PET-OMat-S (machine-learned potential) run on CsKZnPb [#40] finished: enthalpy of formation = -0.13 eV/atom
r2SCAN+D3(BJ) run on C2H5O3Re [P21/c], at 1.5 GPa finished: volume = 9.7 A^3/atom; vs observed: C2H5O3Re (P21/c) at ambient pressure: volume 11.16 Å³/atom (150 K, diffraction)
DFT-r2SCAN run on Hf3ScGe4Sb4 [Pmm2] finished: electronic density of states near the Fermi level (within about 0.4 eV) = 0.389 states/eV per atom, relative energy vs. I4mm ordering = 1.488 meV/atom
PET-OMAD-S (machine-learned potential) run on Al₇P₃As₃Sb [#44] finished: Hill-averaged shear modulus GH = 35.89 GPa, Young's modulus (Voigt–Reuss–Hill average) = 92.12 GPa, νH = 0.283, estimated Vickers hardness (empirical correlation) = 5.420 GPa, longitudinal wave speed cL in a polycrystal = 5.995 km/s, shear sound speed (polycrystalline) = 3.297 km/s